- AuCs₂F₆Li (I4/mmm), +6.75% shear strain between [110] and [001]: DFT (PBEsol) (remark: doubtful: two programs disagree under PBEsol) calculated band gap 1.88 eV
- GaInSSe₂ (Cc): hybrid DFT (HSE06) calculated band gap 2.08 eV
- rutile-type O₂Ru, +1.5% biaxial strain in the (110) plane: WC calculated band gap 0.00 eV [observed: unstrained O2Ru (P42/mnm): band gap = 0 eV (a metal, no gap)]
- Ca₆S₆Se₂Sn (Fm3̄m): HISS+SOC calculated band gap 2.55 eV
- BrCl₄IRb₂Th (Cm): hybrid DFT (HSE06) calculated band gap 5.50 eV
- AlSeH (P1): GW (G₀W₀@HSE06) calculated band gap 3.30 eV
- Al₃In₄P₆Sb (Cm), +3% shear strain between [001] and [010]: DD-RSH-CAM calculated band gap 1.76 eV
- Ag₂Ga₃Ta (P4mm): DFT (r2SCAN) calculated band gap 0.00 eV
- FeGaInMn (Pmmm): HISS calculated band gap 0.00 eV
- NiAuIn (Imma): HISS+SOC calculated band gap 0.00 eV
- Sn2Pb2SSe2Te (Pmm2): rev-vdW-DF2 calculated band gap 0.00 eV
- Mg3Cd2O5 (I4/mmm), on the lattice of Mg3Zn2O5: hybrid DFT (HSE06) calculated band gap 2.64 eV
- Al₂MgPdPt₂Zr₃ (Amm2): hybrid DFT (HSE06) calculated band gap 0.00 eV
- In₆Ir (P4/mmm), -3% biaxial strain in the (001) plane: hybrid DFT (HSE06) calculated band gap 0.00 eV
- NbZr3C4 (Pmmm), on the lattice of NbTi3C4: DFT (r2SCAN) calculated band gap 0.00 eV
- CuLa₂Si (Pmmm), on the lattice of La2AgSi: DFT (PBEsol) calculated band gap 0.00 eV
- Mo₂Ti₃Zn (P4/mmm): DFT (PBEsol) calculated band gap 0.00 eV
- Mo₂Si (P3̄m1): hybrid DFT (HSE06) calculated band gap 0.00 eV
- Au10ZnAg (C2/m): DFT (LDA) calculated band gap 0.00 eV
- Hg₂MgPbS₄ (I4̄): hybrid DFT (HSE06) calculated band gap 2.07 eV
- S₂Se₂TiW (R3m), on the lattice of WSnS2Se2: hybrid DFT (HSE06) calculated band gap 0.00 eV
- O₂SeY₂ (P3̄m1): hybrid DFT (HSE06) calculated band gap 3.22 eV
- B₃N₂P (Imm2), +2.4% biaxial strain in the (100) plane: hybrid DFT (HSE06) calculated band gap 1.25 eV
- GeV₆W (Pm3̄): DFT (PBEsol) calculated band gap 0.00 eV
- ordered ZrS₀.₅SeTe₀.₅ (Cm), -0.5% uniaxial strain along [010]: HSE06+D3(BJ) calculated band gap 0.00 eV
- AsCaFZn (P4/nmm): GW (G₀W₀@PBE) calculated band gap 1.87 eV
- AlCoSi (P2₁/m), at 6 GPa: DFT (PBEsol) calculated band gap 0.00 eV
- BiPtTe (Pmn2₁), on the lattice of PtSbTe: HISS calculated band gap 0.00 eV [observed: unstrained BiPtTe (pyrite type): band gap = 0 eV (a metal, no gap)]
- FNdS (Cmme): B1WC calculated band gap 2.21 eV [observed: FNdS (tetragonal, PbFCl type, P4/nmm): optical gap = 2.6 eV (diffuse reflectance)]
- Ag₂FrRbTe₂ (P3̄m1): r²SCAN+SOC calculated band gap 0.68 eV
- Al₃AsP₂ (I4̄m2), +1% biaxial strain in the (110) plane, other dimensions held: HSE06@PBE calculated band gap 2.14 eV
- Ba₄Br₃H₄I (I4mm): hybrid DFT (HSE06) calculated band gap 4.08 eV